DFT results

InP (indium monophosphide), -1.5% biaxial strain in the (111) plane | PBEsol on HSE06 bands+SOC | μ<sub>n</sub> (directional avg., T = 300 K): 3539 cm²/Vs | mean electron mobility in the plane of strain at 300 K: 3426 cm²/Vs | μ<sub>e</sub>,⊥(300 K) along the strain-plane normal: 3763 cm²/Vs | directionally averaged hole mobility at 300 K: 233.5 cm²/Vs | average hole drift mobility in the plane of strain at 300 K: 299.3 cm²/Vs | 300 K hole mobility in the direction normal to the strained plane: 101.8 cm²/Vs [measured: unstrained InP (F-43m): hole mobility 150 cm²/(V s) (low-field); unstrained InP (cubic, F-43m): electron mobility 4600 cm²/(V s) (300 K)]
GeSiC<sub>2</sub> [R3m, No. 160], -2.4% biaxial strain in the (11-20) plane | PBEsol on HSE06 bands+SOC (remark: doubtful) | μ<sub>n</sub> (directional avg., T = 300 K): 800.9 cm²/Vs | mean electron mobility in the plane of strain at 300 K: 827.8 cm²/Vs | μ<sub>e</sub>,⊥(300 K) along the strain-plane normal: 747.0 cm²/Vs | directionally averaged hole mobility at 300 K: 536.7 cm²/Vs | average hole drift mobility in the plane of strain at 300 K: 584.8 cm²/Vs | 300 K hole mobility in the direction normal to the strained plane: 440.5 cm²/Vs
3R-silver indium oxide, +1.5% biaxial strain in the (0001) plane | PBEsol on HSE06 bands+SOC | μ<sub>n</sub> (directional avg., T = 300 K): 315.9 cm²/Vs | mean electron mobility in the plane of strain at 300 K: 291.1 cm²/Vs | μ<sub>e</sub>,⊥(300 K) along the strain-plane normal: 365.7 cm²/Vs | directionally averaged hole mobility at 300 K: 13.28 cm²/Vs | average hole drift mobility in the plane of strain at 300 K: 14.87 cm²/Vs | 300 K hole mobility in the direction normal to the strained plane: 10.11 cm²/Vs [measured: AgInO2 (delafossite, R-3m): electron mobility 1.4 cm²/(V s) (film, 3.3e+20 carriers per cm³, 298 K, Hall mobility, Sn-doped, degenerate n-type)]
GaP (gallium monophosphide) | PBEsol on HSE06 bands+SOC | μ<sub>n</sub> (directional avg., T = 300 K): 280.2 cm²/Vs | directionally averaged hole mobility at 300 K: 241.1 cm²/Vs [measured: electron mobility 200 cm²/(V s), hole mobility 135 cm²/(V s) (295 K, Hall mobility)]